Calculated properties

As measured, MgV2O6 (C2/m) has a volume of 11.28 Å³/atom (diffraction). MgV2O6 [Amm2] was studied in r2SCAN, where its cell volume per atom equals 14.8 A^3/atom. orthorhombic ZrSi₃O₈ [Fmm2] was studied in SevenNet-l3i5 (machine-learned potential), where its cell volume per atom equals 21.0 A^3/atom. tetragonal MgZn₂As₂P₄ [P-42m] was studied in PBE, where its cell volume per atom equals 21.5 A^3/atom. hexagonal ScY₂AlO₆ [P-6m2] was studied in PBE, where its cell volume per atom equals 12.9 A^3/atom. TaNbP2 [C2] was studied in PBEsol, where its cell volume per atom equals 15.5 A^3/atom. triclinic Ag₂AlInCl₈ [P-1] was studied in PBE+D3(BJ), where its cell volume per atom equals 23.8 A^3/atom. Within rev-vdW-DF2, tetragonal SeS [P4/mmm] is found to have a cell volume per atom of 20.2 A^3/atom. Within PET-OMat-S (machine-learned potential), monoclinic AlInPAs [Pm] is found to have a cell volume per atom of 24.8 A^3/atom.